Computed values

- alpha-GeTe (R3m), +0.5% uniaxial strain along [1-100]: HSE06 hybrid DFT computed E<sub>g</sub>^dir 1.024 eV, strain energy E<sub>s</sub> 0.143 meV atom⁻¹, σ (uniaxial, tension positive) 0.336 GPa
- Pt<sub>6</sub>Rh<sub>4</sub>NdLa (Immm): r2SCAN meta-GGA D(E) averaged from about 0.4 eV below to about 0.4 eV above E<sub>F</sub> 0.947 states/eV per atom, spin polarisation in the vicinity of the Fermi level 23.44 %, largest on-site spin moment 3.218 Bohr magnetons
- Na2SrSnCl6 (R3): PBEsol+D3 (remark: doubtful: it relaxed to a cell whose proportions differ from the given one's by over 8%) orientationally averaged effective hole mass (harmonic average) 4.746 m0, Voigt–Reuss–Hill shear modulus 6.56 GPa, VRH-averaged elastic modulus E 17.95 GPa, elastic modulus C<sub>11</sub> 40.08 GPa, elastic modulus C<sub>12</sub> 25.34 GPa
- WGe2 (I4/mmm): DFT (PBEsol) volume per atom 14.9 Å³/atom
- GaTi<sub>3</sub>C<sub>2</sub> (P6<sub>3</sub>/mmc): DFT (PBEsol) K<sub>0</sub> 173 GPa
- ZnAu<sub>3</sub>Sc<sub>2</sub> (P-3m1): r2SCAN meta-GGA volume per atom 18.1 Å³/atom
- Heusler SnCo<sub>2</sub>Mn: r2SCAN meta-GGA volume per atom 13.2 Å³/atom [experimental value: volume = 13.57 Å³/atom (diffraction)]
- CuLaBaO<sub>4</sub> (I4mm), +3% biaxial strain in the (001) plane, other dimensions held: HLE17 D(E) averaged from about 0.2 eV below to about 0.2 eV above E<sub>F</sub> 0.300 states/eV per atom
- Sn<sub>2</sub>SiSe<sub>6</sub> (R-3): DFT-LDA (remark: doubtful: it includes the strain energy of another functional's geometry) ΔH<sub>f</sub> -0.32 eV/atom
- Zr<sub>2</sub>N (P4<sub>2</sub>/mnm): SevenNet-0 (machine-learned potential) (remark: without LO-TO splitting) top zone-centre optical mode 465 cm⁻¹
- KTlRb<sub>2</sub>H<sub>4</sub> (Cmmm): HSE06 hybrid DFT ΔH<sub>f</sub> -0.02 eV/atom
- InMg<sub>2</sub>N (R-3m): PET-OMat-S (machine-learned potential) elastic modulus C<sub>44</sub> 9.47 GPa, VRH Poisson's ratio 0.292
- Pb<sub>2</sub>MgSe<sub>3</sub> (P-3m1), -1.2% biaxial strain in the (0001) plane: r2SCAN meta-GGA orientationally averaged effective hole mass (harmonic average) 0.206 m0, strain energy E<sub>s</sub> 2.157 meV atom⁻¹, average in-plane normal stress (+ tensile, − compressive) -1.076 GPa
- orthorhombic MgSiN2 (Pna21), -0.8% biaxial strain in the (001) plane: DFT (PBEsol) softest optical mode frequency at q = 0 (negative if unstable) 208.0 cm⁻¹, ε<sub>∞</sub> (isotropic average) 4.404, n<sub>∞</sub> (orientational average) 2.099
- NiPtLaSi (R3m), on the lattice of LaPtNiAl: r2SCAN meta-GGA ab-plane electron-phonon resistivity at room temperature 13.91 μΩ·cm, phonon resistivity ρ<sub>ph</sub> parallel to c at room temperature 53.93 μΩ·cm, EPC constant λ 0.400, electronic mean free path ℓ at room temperature 7.332 nm
- NaCu2VSe4 (P-42m): DFT (PBEsol) (remark: doubtful) total (electronic + ionic) dielectric constant 6.8
- SnTiBa<sub>2</sub>O<sub>6</sub> (Fm-3m): rigid-ion Morse (force field) (remark: doubtful: the cell and its end members may not have kept one structure) E<sub>mix</sub> (ref. BaSnO<sub>3</sub> and BaTiO<sub>3</sub>, both Pm-3m) -4.993 meV atom⁻¹
- AlGaCdSSe<sub>3</sub> (P1), -1% biaxial strain in the (001) plane: r2SCAN meta-GGA softest optical mode frequency at q = 0 (negative if unstable) 66.23 cm⁻¹
- ReCs<sub>3</sub>O<sub>4</sub> (I-42m): DFT-LDA volume per atom 21.9 Å³/atom
- ordered Zn<sub>0.5</sub>Cd<sub>0.5</sub>S<sub>0.25</sub>Te<sub>0.75</sub> (C2): HSEsol+SOC orientationally averaged effective hole mass (harmonic average) 0.223 m0, E<sub>mix</sub> (ref. Zn<sub>4</sub>STe<sub>3</sub> and Cd<sub>4</sub>STe<sub>3</sub>, both I-42m) 2.933 meV atom⁻¹
- GaAg<sub>2</sub>Ca (R-3m): vdW-DF-cx (remark: doubtful: it relaxed to a cell whose proportions differ from the given one's by over 8%) K<sub>0</sub> 31 GPa
- Ga<sub>2</sub>Zn<sub>2</sub>Ca<sub>2</sub>Sr (R-3m): PET-OMat-S (machine-learned potential) ΔH<sub>f</sub> -0.35 eV/atom
- Ni<sub>2</sub>ZrLaGe<sub>2</sub> (P-3m1): r2SCAN meta-GGA D(E) averaged from about 0.2 eV below to about 0.2 eV above E<sub>F</sub> 0.526 states/eV per atom
- Au<sub>2</sub>Hf (I4/mmm): HSE06 hybrid DFT computed VBM–CBM gap 0.00 eV
- PbSnCaTe<sub>3</sub> (Imm2): DFT-LDA CBM effective mass 0.14 m0
- γ-CsPbI3 (Pnma), -0.8% uniaxial strain along [100]: r2SCAN+rVV10 strain energy E<sub>s</sub> 0.112 meV atom⁻¹, σ (uniaxial, tension positive) -0.102 GPa
- Au<sub>2</sub>Ru<sub>2</sub>MoTa (Amm2): DFT (PBEsol) (remark: doubtful: the cell and its end members may not have kept one structure) E<sub>mix</sub> (ref. TaRuAu and MoRuAu, both I4mm) 13.59 meV atom⁻¹
- RuWTi<sub>4</sub> (P4/mmm): TPSS ΔH<sub>f</sub> -0.21 eV/atom
- La2Sn3SiSb2 (Fmmm): HSE06 hybrid DFT K<sub>0</sub> 62 GPa
- wurtzite-derived Zn<sub>2</sub>PN<sub>3</sub>: r2SCAN+D4 ε<sub>∞</sub> (isotropic average) 5.001, n<sub>∞</sub> (orientational average) 2.236
- In<sub>6</sub>S<sub>2</sub>Se<sub>2</sub>Te<sub>5</sub> (C2/m): rVV10 ΔH<sub>f</sub> -0.35 eV/atom
- MoCs<sub>2</sub>OBr<sub>5</sub> (I4mm), -3% biaxial strain in the (001) plane: r2SCAN meta-GGA volume per atom 33.6 Å³/atom